{"compound": "Mn2PtGe", "space_group": "P4/mmm", "method": "r²SCAN", "theoretical band gap [eV]": 0.00}
{"compound": "TaCoGe", "space_group": "P4/nmm", "system": "lattice parameters set to ZrCoGe values", "method": "r2SCAN+rVV10", "theoretical band gap [eV]": 0.00}
{"compound": "ordered W0.75Mo0.25S0.5Se1.5", "space_group": "P3m1", "system": "biaxial ε_∥ = +0.75%, (0001) plane", "method": "optPBE-vdW", "theoretical band gap [eV]": 0.45}
{"compound": "ZrRuRh2B", "space_group": "P4/mmm", "method": "revTPSS", "theoretical band gap [eV]": 0.00}
{"compound": "CdO", "space_group": "P6_3/m", "experiment": "CdO (Fm-3m): band gap = 0.8 eV", "method": "GAM", "theoretical band gap [eV]": 0.29}
{"compound": "Cs2AuCdI", "space_group": "P4/nmm", "system": "at 6 gigapascals", "method": "PBEsol+D3", "theoretical band gap [eV]": 0.00}
{"compound": "ZnAlAsSe", "space_group": "R3m", "system": "biaxial ε_∥ = -1%, (0001) plane", "method": "GGA-PBEsol", "theoretical band gap [eV]": 1.33}
{"compound": "TaO2", "space_group": "P-3m1", "experiment": "TaO2 (P42/mnm): band gap = 0.3 eV (film, spectroscopic ellipsometry)", "method": "SCAN+rVV10", "theoretical band gap [eV]": 0.00}